DFT results

Calculations on ordered AlAs0.6Sb0.4 (Imm2) (under biaxial strain of +2% in the (001) plane) with PET-MAD-S 1.6 (machine-learned potential) yield a cell volume per atom of 25.9 A^3/atom.
With PET-OMat-S+D3(BJ) (machine-learned potential), we obtain for ceria (CeO2) (Fm-3m) a κ_l,avg (300 K) of 14.84 W/m·K and an orientation-averaged phonon thermal conductivity at 300 K for isotopically pure material of 14.86 W/m·K. Experiment gives it a thermal conductivity of 11.5 W/(m K) (ceramic, 310.9 K, bulk density 6.20 g/cm3).
With HSE06, we obtain for CoCeGe3 (I4mm) (uniaxial [100] strain of -0.5%) a calculated energy band gap of 0.00 eV. Experimentally, unstrained CoCeGe3 (I4mm) has a band gap of 0 eV (a metal, no gap).
Calculations on PtRhTi2Ge2 (P-6m2) with rev-vdW-DF2 yield a cell volume per atom of 15.1 A^3/atom.
With AM05+SOC, we obtain for Mn3Si (Fm-3m) (-2.4% uniaxial strain along [001]) (remark: doubtful) a DOS within ~0.2 eV of E_F of 1.077 states/eV per atom, a largest local spin magnetic moment μ_spin of 2.135 μ_B and a largest orbital moment magnitude on any atom of 0.013 μ_B. When unstrained Mn3Si (Fm-3m) is measured, the ordered moment is 0.19 μB (single crystal, for Mn, single-crystal neutron diffraction).
With vdW-DF3-opt1, we obtain for NiAs-type titanium monoselenide (remark: without LO-TO splitting) a highest phonon wavenumber at q = 0 (without LO–TO splitting) of 269 cm⁻¹.
With HSE06, we obtain for AlGa5In2N8 (P3m1) (remark: doubtful: it includes the strain energy of another functional's geometry) a heat of formation of -0.49 eV per atom.
With r2SCAN, we obtain for ZnSe (P42/mnm) a lowest zone-center optical phonon frequency (negative if imaginary) of 19.90 cm⁻¹, an ε_∞ (isotropic average) of 6.028, a direction-averaged n(0) of 2.455 and a birefringence (n_e − n_o) of 0.008. In experiments on ZnSe (F-43m), the electronic permittivity is 6.2 and the refractive index is 2.4 (at 2500 nm).
Calculations on CuPtAl2 (Pmmm) with mBEEF yield a heat of formation of -0.74 eV per atom.
With LDA, we obtain for W2Nb3TaC3 (P3m1) a calculated energy band gap of 0.00 eV.
Calculations on ordered Nb0.25Ta0.75 (P4_2/mmc) with PBEsol+DMFT yield a highest long-lived on-site d-electron moment in the paramagnetic (PM) phase of 0.094 μ_B, a largest equal-time local magnetic moment of any d shell of 1.732 μ_B and a quasiparticle mass renormalisation of 1.025.
Calculations on CsCl-type GaCo (under biaxial strain of +2% in the (111) plane) with PBEsol yield a lowest zone-center optical phonon frequency (negative if imaginary) of 214.8 cm⁻¹.
Calculations on V2NbSi6 (C222) with PET-MAD-S 1.6 (machine-learned potential) yield a heat of formation of -0.46 eV per atom.
With HSE06, we obtain for hexagonal antiperovskite Ba3NBi a theoretical density of 6.142 g/cm^3, an average nearest-neighbor distance of 2.910 angstrom, a lattice parameter along the a axis of 7.689 angstrom, a lattice parameter c of 6.707 angstrom and an average of the 12 shortest interatomic distances from the Bi site of 3.972 angstrom. Experimentally, Ba3NBi (P63/mmc) has a = 7.611, c = 6.679 Å (2H, BaNiO3 type).
Calculations on NiPtFe (I4mm) (under biaxial strain of +0.8% in the (110) plane) with PET-OMat-S (machine-learned potential) yield an elastic strain energy of 1.160 meV atom⁻¹ and an average in-plane normal stress (+ tensile, − compressive) of 1.717 GPa.
Calculations on Ti2Ba3Se6 (I4/mmm) with PBEsol (remark: doubtful) yield a DOS within ~0.4 eV of E_F of 0.711 states/eV per atom, a spin polarization near the Fermi level of 18.78 % and a largest local spin magnetic moment μ_spin of 0.219 μ_B.
Calculations on V3Ta2Ge (R-3m) with WC yield a DOS within ~0.2 eV of E_F of 0.989 states/eV per atom.
With MACE-MPA-0 (machine-learned potential), we obtain for Ru4NbMoTi2 (P4/mmm) a heat of formation of -0.34 eV per atom.
With HSE06, we obtain for CdSr2Sb2 (Cmc2_1) (remark: without LO-TO splitting) a highest phonon wavenumber at q = 0 (without LO–TO splitting) of 152 cm⁻¹.
Calculations on AuPt4 (R-3m) with r2SCAN (remark: without LO-TO splitting) yield a highest phonon wavenumber at q = 0 (without LO–TO splitting) of 178 cm⁻¹.
With ωB97X, we obtain for HgCdZn2S3Se (Amm2) (under biaxial strain of +1.5% in the (100) plane) a cell volume per atom of 23.8 A^3/atom.
With PBEsol, we obtain for K2HfTeO6 (Fm-3m) a cell volume per atom of 12.8 A^3/atom.
With PET-OMAD-S (machine-learned potential), we obtain for Ga2In2BAs5 (I-4m2) (uniaxial [110] strain of +1.5%) a lowest zone-center optical phonon frequency (negative if imaginary) of 44.61 cm⁻¹.
With HSE06, we obtain for cubic magnesium silicide (under biaxial strain of +1% in the (111) plane) a calculated energy band gap of 0.53 eV. In the lab, unstrained Mg2Si (Fm-3m) shows a band gap of 0.77 eV (extrapolated to 0 K).
Calculations on scandium arsenate (P2_1/c) with LDA yield an electron effective mass of 0.54 m0.
Calculations on Zn2CdS3 (P3m1) (under biaxial strain of +1.6% in the (11-20) plane) with Stillinger-Weber (force field) yield a cell volume per atom of 21.7 A^3/atom.
With HSE06, we obtain for Hf2CO (P4/mmm) a heat of formation of -1.68 eV per atom.
Calculations on CuInMg (P4/nmm) with HISS+SOC yield a calculated energy band gap of 0.00 eV.
With r2SCAN, we obtain for ordered Co2Ge0.5Si0.5 (P4/mmm) (cell parameters taken from Pt4GeSi) a total magnetic moment per atom of 0.94 Bohr magnetons per atom.
With r2SCAN+D3(BJ), we obtain for HfMo3S6Te2 (P3m1) a DOS within ~0.4 eV of E_F of 0.176 states/eV per atom, a Voigt–Reuss–Hill shear modulus of 30.26 GPa, a VRH Young's modulus of 75.72 GPa, a C11 of 172.4 GPa, a C12 of 53.82 GPa and a C13 of 10.80 GPa.
Calculations on Al3GaN2P2 (P3m1) (under biaxial strain of +1.5% in the (0001) plane) with r2SCAN yield a relative change in the (0001) interplanar spacing of -0.869 %.
With PBEsol, we obtain for HfV2O4 (I41/amd) a lattice parameter along the a axis of 6.558 angstrom, a lattice parameter c of 6.478 angstrom, a theoretical density of 8.209 g/cm^3 and an average nearest-neighbor distance of 2.079 angstrom.